Computed values

Sn2Ge2SeSTe2 (Pc), 2 + 2 superlattice
functional: hybrid DFT (HSE06)
calculated bandgap energy: 0.7 eV

BaAgBi (P63/mmc)
functional: PBE0
remark: doubtful: the k-mesh, or the interpolation on it, may be too coarse
calculated bandgap energy: 0.5 eV

BaS3 (Aea2)
functional: HSEsol
calculated bandgap energy: 2.1 eV
measured: BaS3 (P-421m): band gap = 2.51 eV (nanostructure, diffuse reflectance)

Ga4AsPSb2 (C2/m), 1 + 1 superlattice
functional: hybrid DFT (HSE06)
calculated bandgap energy: 0.0 eV

NaAlTe2 (P-3m1)
functional: hybrid DFT (HSE06)
calculated bandgap energy: 1.3 eV

PbZnSeTe, sheet, two layers, parallel, Se over Zn
functional: HISS
calculated bandgap energy: 1.7 eV

Rh3Mg2In (P4/mmm)
functional: hybrid DFT (HSE06)
calculated bandgap energy: 0.0 eV

Fe2CoPdNi4 (P4/mmm), 1 + 1 superlattice
functional: hybrid DFT (HSE06)
calculated bandgap energy: 0.0 eV

ordered Sn0.5Ge0.5Se2 (P2221), 4 + 4 superlattice
functional: GW (G0W0@r2SCAN)
calculated bandgap energy: 2.6 eV

NbAs2 (C2/m)
functional: TM
calculated bandgap energy: 0.0 eV
measured: band gap = 0 eV (a metal, no gap)

Ag5Pd5Sn2 (Pmmm), 1 + 1 superlattice
functional: DFT (LDA)
calculated bandgap energy: 0.0 eV

LiCuGeSe3 (P1), 1 + 1 superlattice
functional: HSE12s
calculated bandgap energy: 1.3 eV

SnAt2, sheet, two layers, parallel, At over Sn
functional: sX-LDA
calculated bandgap energy: 1.9 eV

CdI2-type SnSe2
functional: HSE06+D3
calculated bandgap energy: 1.4 eV
measured: band gap = 0.97 eV (trigonal, indirect)

NbVReMoB4 (Cm), 1 + 1 superlattice
functional: r2SCAN-L
calculated bandgap energy: 0.0 eV

Na2SrCaSb2 (P-4m2), 1 + 1 superlattice
functional: DFT (LDA)
calculated bandgap energy: 1.5 eV

ZrSnO4 (P-4m2), 1 + 1 superlattice
functional: hybrid DFT (HSE06)
calculated bandgap energy: 3.5 eV

Mn4BC (P4/mcc), 1 + 1 superlattice
functional: vdW-DF-cx
calculated bandgap energy: 0.0 eV

delta-Pd2Al3
functional: hybrid DFT (HSE06)
calculated bandgap energy: 0.0 eV

Nb2W2C3 (C2/m)
functional: DFT (PBEsol)
calculated bandgap energy: 0.0 eV

CsGeClBr2 (P4mm)
functional: TM
calculated bandgap energy: 0.7 eV

Zr4RhCu (Cmmm)
functional: mBEEF
calculated bandgap energy: 0.0 eV

HfNiCuAl (P-3m1)
functional: PBEsol+DMFT
calculated bandgap energy: 0.0 eV

Mn3Fe3Co2 (P21/m), 2 + 2 superlattice
functional: HSE12
calculated bandgap energy: 0.0 eV

CoPtCu (C2/m)
functional: DFT (r2SCAN)
calculated bandgap energy: 0.0 eV

tetragonal BaMoO4
functional: hybrid DFT (HSE06)
calculated bandgap energy: 5.5 eV
measured: optical gap = 4.3 eV (scheelite, powder, solid-state synthesis at 900 C, crystallite size 154 nm, UV-Vis absorption)

VGe2 (I4/mmm)
functional: hybrid DFT (HSE06)
calculated bandgap energy: 0.0 eV

CsRb3Pt2Bi2Sb2 (Cm), 2 + 2 superlattice
functional: PBE0
calculated bandgap energy: 1.7 eV

VMo2Si3C6 (P3m1)
functional: hybrid DFT (HSE06)
calculated bandgap energy: 0.0 eV

ordered Mg0.5Zn0.5O (P3m1), 2 + 2 superlattice
functional: hybrid DFT (HSE06)
calculated bandgap energy: 3.3 eV
measured: Mg0.5Zn0.5O (alloy): band gap = 4.5 eV (film)

Sc3Ru2Co (P4/mmm)
functional: HISS
calculated bandgap energy: 0.0 eV

SrLiP (P-6m2)
functional: TPSS
calculated bandgap energy: 0.8 eV